First-principles data

Task: estimate the r2SCAN+D3(BJ)-ATM result for VNbMoP3 in R3, #146 ((0001) in-plane biaxial strain of +0.8%).
Answer: density of states N(E) averaged over approximately EF ± 0.2 eV 0.479 states/eV per atom, E(ε) − E(0) 1.513 meV atom⁻¹ and ⟨σ∥⟩ (tension positive) 2.255 GPa

Q: What does r2SCAN+rVV10 give for InScGe2O7 in C2, #5?
A: The orientationally averaged effective hole mass (harmonic average) is 1.517 m_e.

Q: What does PBEsol give for Mg2Be4SeS5 in P1?
A: The K0 is 78 GPa.

Q: What does WC give for Sr2LaRuO6 in P-1, #2 (remark: not the ground state)?
A: The maximum local spin moment is 1.908 μ_B.

Q: What does PBEsol give for BaCaAuGa in R3m, #160?
A: The stiffness matrix element C33 is 15.99 GPa, the stiffness matrix element C44 is 7.56 GPa, the intraband plasma frequency ωp (isotropic average) is 3.050 eV, the bare in-plane plasma frequency ωp,ab is 3.243 eV, the Drude plasma energy ħω_p along the c axis is 2.623 eV and the orientation-averaged ρλ product is 25.20 10⁻¹⁶ Ω m².

Task: estimate the PBEsol+D3(BJ) result for Zn5S3TeSe in P1, #1.
Answer: orientationally averaged effective hole mass (harmonic average) 0.316 m_e

Q: What does PBEsol give for WAu6Sn in P4/mmm?
A: The lowest zone-center optical phonon frequency (negative if imaginary) is 33.81 cm⁻¹.

Q: What does r2SCAN+D3(BJ) give for TaSe2 in R-3m, #166 ([11-20] axis strained uniaxially by -0.75%)?
A: The cell volume per atom is 22 Å^3/atom.
When unstrained TaSe2 (P63/mmc) is measured, the volume is 21.67 Å³/atom (diffraction).